We ran LDA on K2PdClBr3 [Amm2] and found that its volume is 28.9 A^3/atom. We ran r²SCAN on Ag2CdGeS4 [I-4] (biaxially strained by +2.25% in the (001) plane) and found that its volume is 23.3 A^3/atom. When InSbO3 [Pna21] is calculated with PBEsol, the volume is 18.1 A^3/atom. We ran PBEsol on AgCuHgSnS4 [I-4] and found that its volume is 22.3 A^3/atom. We ran r2SCAN+rVV10 on CuCd2GaO4 [I-42m] and found that its volume is 13.7 A^3/atom. When nickel monosilicide (NiSi) [Pmmn] is calculated with SCAN, the volume is 11.2 A^3/atom. In experiments on NiSi (Pnma), the volume is 12.10 Å³/atom (diffraction). When BeHgZn2S4 [R3m] is calculated with HSE06, the volume is 19.9 A^3/atom. When CaLaLiS3 [C2/m] is calculated with PBEsol, the volume is 22.4 A^3/atom.